Crystal; Space group; Theory; Energy of formation [eV/atom]; expt.
CaPtN; P4/mmm, #123; DFT-PBEsol; -0.77; -
SrMgHgP2; P2_1/m, #11; DFT-r2SCAN; -0.82; -
In2AsP; P3m1, #156; HSE06+D3; -0.28; -
Cs2WO4; Fd-3m, #227; DFT-r2SCAN; -2.30; -
RbOH; P4/nmm; DFT-r2SCAN; -1.37; RbOH (P21/m): formation enthalpy -418.8 kJ/mol (single crystal, 298 K)
Ra2MgCl6; Fm-3m; r2SCAN+rVV10; -2.72; -
Au2HgSn3; P6_3/mcm, #193; r2SCAN+rVV10; -0.03; -
Na2CdZnP2; P21/m; DFT-HSE06; -0.43; -
NaSn; I2_13, #199; DFT-r2SCAN; -0.24; NaSn (I41/acd): formation enthalpy -46.02 kJ/mol, or -0.2385 eV/atom (298 K, acid solution calorimetry)
hexagonal LaCl3; -; DFT-HSE06; -2.64; formation enthalpy -255.91 kcal/mol, or -2.7743 eV/atom (298 K, solution calorimetry)
K2Te2; Immm; r2SCAN+rVV10; -0.96; -
BiPtSe; P213; DFT-r2SCAN; -0.39; -
PbZnTe2; R3m, #160; r2SCAN+rVV10; -0.42; -
Hf2TcAl; Fm-3m, #225; DFT-r2SCAN; -0.45; -
Li5Pt3Sb4; P-43m; DFT-r2SCAN; -0.60; -
rock-salt ScP; Fm-3m; r2SCAN+rVV10; -1.71; formation enthalpy -343 kJ/mol, or -1.78 eV/atom (298 K, Knudsen effusion at 1767-2209 K)
Ag2Ta3TeS6; Amm2, #38; DFT-r2SCAN; -0.93; -
CsRbBr5Cl; Pmn2_1, #31; r2SCAN+rVV10; -1.14; -
AgH3F4; R-3; r2SCAN+D4; -1.55; -
KFeSeS; C2/m, #12; DFT-r2SCAN; -0.97; -
LiCa2Pd3; R-3m, #166; DFT-PBEsol; -0.62; -
AgS2; Cc, #9; DFT-r2SCAN; -0.01; -
W2CrNiB3; Cmcm; r2SCAN+rVV10; -0.41; -
BaPbLaF7; Imm2, #44; DFT-r2SCAN; -3.77; -
demicheleite-(Cl) (BiSCl); Pnma; HSE06+D3; -0.76; formation enthalpy -208 kJ/mol, or -0.717 eV per atom (give or take 0.023, at 298 K, from decomposition pressures)
CaLaNi2N2; P-4m2, #115; DFT-r2SCAN; -0.87; -
LuFeSn; F-43m, #216; DFT-r2SCAN; -0.12; -
BaZnGaSn2; I4mm; DFT-r2SCAN; -0.45; -
SrGe2OF4; I4/mmm, #139; DFT-r2SCAN; -2.58; -
AlI2Br; C2/m; r2SCAN+D4; -0.90; -
AuSn4; P4/mcc, #124; DFT-PBE; -0.02; AuSn4 (phase not stated): formation enthalpy -0.0802 eV/atom (298.15 K)
CrSb2S4I; C2/m, #12; r2SCAN+rVV10; -0.54; -